Simulation summary

* fcc aluminum, at 4 gigapascals: EAM (force field) cell volume per atom 15.8 Å³ per atom [experiment: Al (Fm-3m) at ambient pressure: volume 16.41 Å³/atom (diffraction)]
* Cs3LaBr6 (space group #225): PBEsol formation enthalpy -1.96 eV atom⁻¹
* ZrHf7Si8 (space group #47): MS2 (remark: doubtful: it includes the strain energy of another functional's geometry) formation enthalpy -0.39 eV atom⁻¹
* BaCd (space group Pm-3m): r²SCAN density of states within about 0.2 eV of the Fermi energy 0.726 states/eV per atom, average v_F 6.290 10⁵ m/s